With DFT-r2SCAN, we obtain for LuNi3 (P-4m2, #115) a largest site-resolved magnetic moment of 0.60 μB, a magnetic polarization J of 0.15 T, an unsigned degree of spin polarisation at EF of 51 % and a FM stabilisation energy against the most favourable competing order of 11 meV per magnetic atom.
Calculations on FeNi2Zn (I4/mmm, #139) with DFT-r2SCAN yield a largest site-resolved magnetic moment of 3.11 μB, a magnetic polarization J of 1.05 T, an unsigned degree of spin polarisation at EF of 5 % and a FM stabilisation energy against the most favourable competing order of 70 meV per magnetic atom.
With DFT-r2SCAN, we obtain for La5RhSn4 (Cmcm, #63) a largest site-resolved magnetic moment of 0.17 μB, a magnetic polarization J of 0.00 T, an unsigned degree of spin polarisation at EF of 0.00 % and a FM stabilisation energy against the most favourable competing order of -5 meV per magnetic atom.
Calculations on IrNi3O6 (R3, #146) with DFT-r2SCAN yield a largest site-resolved magnetic moment of 1.37 μB, a magnetic polarization J of 0.36 T and an unsigned degree of spin polarisation at EF of 100 %.
With r2SCAN+U, we obtain for Cs3MoO5 (Ibam, #72) (remark: the magnetic order is undecided) a largest site-resolved magnetic moment of 0.93 μB, a magnetic polarization J of 0.06 T and a FM stabilisation energy against the most favourable competing order of 0.0 meV per magnetic atom.
Calculations on L12 AlFe3 with DFT-r2SCAN yield a largest site-resolved magnetic moment of 2.58 μB, a magnetic polarization J of 1.74 T, an unsigned degree of spin polarisation at EF of 48 % and a FM stabilisation energy against the most favourable competing order of 136 meV per magnetic atom. As measured, AlFe3 (Fm-3m) has a saturation magnetisation of 1.1 T (293 K). As measured, AlFe3 (phase not stated) has an ordered moment of 1.5 μB (for Fe, 0 K, site A).
Calculations on Al2MnNi (R-3m, #166) with DFT-r2SCAN (remark: the magnetic order is undecided) yield a largest site-resolved magnetic moment of 3.12 μB, a magnetic polarization J of 0.00 T, an unsigned degree of spin polarisation at EF of 0.00 % and a FM stabilisation energy against the most favourable competing order of -4 meV per magnetic atom. In the lab, Ni0.5Mn0.5Al (alloy, Pm-3m) shows a saturation moment per atom of 0.385 μB (4 K, vibrating sample magnetometry).
Calculations on Co5Ir13Mn2 (Cm, #8) with DFT-r2SCAN (remark: the magnetic order is undecided) yield a largest site-resolved magnetic moment of 3.60 μB, a magnetic polarization J of 0.29 T, an unsigned degree of spin polarisation at EF of 4 % and a FM stabilisation energy against the most favourable competing order of -70 meV per magnetic atom.
Calculations on B2Fe5Ga (I4/mcm, #140) with DFT-r2SCAN yield a largest site-resolved magnetic moment of 2.60 μB, a magnetic polarization J of 1.68 T, an unsigned degree of spin polarisation at EF of 19 % and a FM stabilisation energy against the most favourable competing order of 62 meV per magnetic atom.
With DFT-r2SCAN, we obtain for L12 Fe3Ga (Pm-3m, #221) a largest site-resolved magnetic moment of 2.60 μB, a magnetic polarization J of 1.76 T, an unsigned degree of spin polarisation at EF of 48 % and a FM stabilisation energy against the most favourable competing order of 155 meV per magnetic atom. When Fe3Ga (Fm-3m) is measured, the ordered moment is 2.18 μB (for Fe, 298 K, site D).
With DFT-r2SCAN, we obtain for Cm3TaO7 (Pnma) a largest site-resolved magnetic moment of 6.43 μB, a magnetic polarization J of 0.00 T and a FM stabilisation energy against the most favourable competing order of -21 meV per magnetic atom.
With DFT-r2SCAN, we obtain for Co5Eu (Pnma, #62) a largest site-resolved magnetic moment of 6.81 μB, a magnetic polarization J of 0.21 T, an unsigned degree of spin polarisation at EF of 58 % and a FM stabilisation energy against the most favourable competing order of -52 meV per magnetic atom.
Calculations on Gd16O37Si8 (P1, #1) with DFT-r2SCAN (remark: the magnetic order is undecided) yield a largest site-resolved magnetic moment of 6.87 μB, a magnetic polarization J of 0.20 T and a FM stabilisation energy against the most favourable competing order of -2 meV per magnetic atom.
With DFT-HSE06, we obtain for Fe2Ni13O16 (C2/m, #12) a largest site-resolved magnetic moment of 4.01 μB, a magnetic polarization J of 0.32 T and a FM stabilisation energy against the most favourable competing order of -103 meV per magnetic atom.
With BEEF-vdW, we obtain for NiPd2Y7 (Cmc21, #36) (remark: the magnetic order is undecided) a largest site-resolved magnetic moment of 0.12 μB, a magnetic polarization J of 0.07 T and an unsigned degree of spin polarisation at EF of 15 %.
Calculations on BaMnO8P2 (C2/m, #12) with r2SCAN+U yield a largest site-resolved magnetic moment of 2.54 μB, a magnetic polarization J of 0.00 T and a FM stabilisation energy against the most favourable competing order of -5 meV per magnetic atom.